Computed values

- ordered Cd0.4Hg0.6Se0.4Te0.2S0.4 (Pm, No. 6): PET-OMAD-S+D3(BJ) (machine-learned potential) volume 27.2 Å³/atom
- RbNaIrF6 (P312, No. 149): PBEsol net magnetic moment 0.11 μB/atom
- lead(II) zirconate (PbZrO3) (R-3c, No. 167): LAK (remark: doubtful: it includes the strain energy of another functional's geometry) formation energy -2.81 eV/atom
- rock-salt mercury(II) telluride, at 1 GPa: HSE06 density of states within about 0.2 eV of the Fermi level 0.467 states/eV per atom, mean Fermi velocity 9.188 10⁵ m/s
- Y4BiSb3 (Cmmm), at 4 GPa: PBEsol volume 27.5 Å³/atom
- CBr3F3Ge (C2/m, No. 12), at 1 GPa: r2SCAN+D3(BJ) volume 22.1 Å³/atom
- HfTa2W8 (C2/m, No. 12), +0.75% uniaxial strain along [001]: PET-OMat-S (machine-learned potential) volume 16.9 Å³/atom
- CsCrTe2 (R3m, No. 160), +1% biaxial strain in the (0001) plane: PBEsol net magnetic moment 0.75 μB/atom
- ordered SnSe1.25S0.75 (Pm, No. 6): r2SCAN+D3(BJ) bulk modulus 32 GPa
- LiFeSe2 (R-3m, No. 166): PBEsol density of states within about 0.2 eV of the Fermi level 0.934 states/eV per atom, mean Fermi velocity 1.176 10⁵ m/s, spin polarisation near the Fermi level -96.55 %, largest spin moment on one atom 0.940 μB
- Be2ZnS2Se (Cmc21): r2SCAN hole mass (harmonic mean over directions) 0.490 m_e
- Ca2PbCl6 (P-31m, No. 162): PET-OMAD-S+D3(BJ) (machine-learned potential) volume 26.8 Å³/atom
- C6H11NSe5 (P1, No. 1), at 6 GPa: r2SCAN+D3(BJ)-ATM volume 10.3 Å³/atom
- CaAg2GeS4 (I-42m, No. 121), -1.5% uniaxial strain along [001]: MN12-SX computed smallest direct gap 1.509 eV
- Ru4ZnGa5 (P4/mmm, No. 123): PBEsol density of states within about 0.2 eV of the Fermi level 0.578 states/eV per atom, elastic constant C11 266.7 GPa, elastic constant C12 153.5 GPa, elastic constant C13 134.0 GPa, elastic constant C33 292.3 GPa
- gallium orthoniobate (GaNbO4) (P2/c, No. 13): r2SCAN (remark: doubtful) hole mass (harmonic mean over directions) 2.133 m_e
- Ag2TiF6 (P-31m): rMS-RPBEl computed band gap 2.86 eV
- Pb3SnS4 (Pmn2_1, No. 31): PBEsol formation energy -0.52 eV/atom
- MnCu4S5 (I-4, No. 82): optB86b-vdW density of states within about 0.2 eV of the Fermi level 0.789 states/eV per atom, spin polarisation near the Fermi level 7.71 %, largest spin moment on one atom 2.942 μB
- AmO2 (Fm-3m), +2.25% biaxial strain in the (001) plane, other dimensions held: r2SCAN (remark: doubtful) density of states within about 0.2 eV of the Fermi level 0.739 states/eV per atom, mean Fermi velocity 2.362 10⁵ m/s, spin polarisation near the Fermi level 100 %
- CdGaAlSe3Te (P1, No. 1): PET-MAD-S 1.6 (machine-learned potential) volume 27.8 Å³/atom
- Ti2Cr (I4/mmm, No. 139), -1.5% biaxial strain in the (001) plane: HSE06 computed band gap 0.00 eV
- ordered K1.5Rb1.5H2Br (C2, No. 5): PBEsol (remark: doubtful) hole mass (harmonic mean over directions) 2.716 m_e
- SrAuAs (P-6m2), +0.8% biaxial strain in the (0001) plane: PET-OMat-S (machine-learned potential) volume 25.8 Å³/atom
- Cr3Se4 (R-3, No. 148): r2SCAN formation energy -0.39 eV/atom
- Li2PbSnS2Se2 (P-421m): HSE06 density 4.601 g/cm³, mean distance to the nearest neighbour 2.536 Å, lattice constant a 6.574 Å, lattice constant c 9.382 Å
- Ti8SiGeC4S2 (Imm2), at 16 GPa: r2SCAN lattice constant a 3.050 Å, lattice constant b 23.55 Å, lattice constant c 5.292 Å, density 5.207 g/cm³, mean distance to the nearest neighbour 2.201 Å, shortest distance from Ti to its first shell of neighbours 2.084 Å
- C4H12Br4FeP (F-43m, No. 216): DSH computed band gap 5.92 eV
- Cs2RbRhO6 (Fm-3m), +2% biaxial strain in the (001) plane, other dimensions held: PBEsol (remark: doubtful: the average over energy may be far from the value at the Fermi level itself, and can even change the other way) density of states within about 0.2 eV of the Fermi level 1.470 states/eV per atom
- trigonal iron thiogallate, spins ferromagnetic: SOGGA11 net magnetic moment 0.56 μB/atom
- carbon dioxide (CO2) (Pbcn, No. 60): PET-OMAD-S+D3(BJ) (machine-learned potential) volume 15.0 Å³/atom; vs experiment: CO2 (Pa-3): volume 14.82 Å³/atom (150 K, diffraction)
- La2Te2HF (P-6m2, No. 187): r2SCAN mean electron effective mass 0.37 m_e